First-principles data

GW (G0W0@PBE) run on ScPS4 in I-4 finished: calculated band-gap energy = 2.5 eV
DFT-PBE run on A15 Nb3Au (remark: doubtful: it includes the strain energy of another functional's geometry) finished: E_form = -0.1 eV/atom
PBEsol+D3 run on ordered In0.5Ga0.5S0.25Se0.75 in P3m1, uniaxially strained by -3% along [11-20] finished: average volume per atom = 25 Å³/atom
SevenNet-l3i5 (machine-learned potential) run on ZnSiPAs in R3m, -1% (0001) biaxial strain finished: average volume per atom = 21 Å³/atom
PET-OMAD-S (machine-learned potential) run on GaTaCGe in R3m finished: E_form = 0.3 eV/atom
MACE-MPA-0 (machine-learned potential) run on Ti5Ge3 in P6_3/mcm, -1% (0001) biaxial strain finished: total energy per atom referenced to zero strain = 3.491 meV atom⁻¹, mean biaxial stress (tension positive) = -3.469 GPa
DFT-PBEsol run on BaMnSb2 in I4/mmm, (100) in-plane biaxial strain of +2.4%, no out-of-plane cell relaxation finished: maximum atom-resolved spin moment = 3.693 μB, total energy per atom referenced to zero strain = 9.532 meV atom⁻¹, mean biaxial stress (tension positive) = 2.164 GPa [experiment: BaMnSb2 (I4/mmm): ordered moment = 3.95 μB (for Mn, at 4 K, by neutron diffraction, on a single crystal)]
DFT-PBEsol run on BaAlGaO3F2 in P-62c finished: harmonic mean of the directional hole effective masses = 1.880 m₀
PBE+D3(BJ) run on ordered InSe0.75S0.25 in P3m1 finished: unit-cell parameter a = 3.990 Å, lattice parameter c = 16.58 Å, ρ_calc = 5.290 g/cm³, nearest-neighbor distance averaged over all atoms = 2.627 Å
PET-MAD-S 1.6 (machine-learned potential) run on ZrPdSi2 in Pmn21 finished: average volume per atom = 16 Å³/atom
DFT-PBEsol run on zirconium(IV) oxide in P4_2/nmc, -1.5% (110) biaxial strain finished: calculated lowest direct bandgap = 3.971 eV [experiment: ZrO2 (tetragonal, P42/nmc): smallest direct gap = 5.87 eV (film, nanostructure, 5 nm layers in Al2O3 nanolaminate, Al2O3 absorption subtracted, optical transmission and reflection)]
revPBE+D3(BJ) run on KNaMgF4 in I4mm (remark: doubtful) finished: harmonic mean of the directional hole effective masses = 4.086 m₀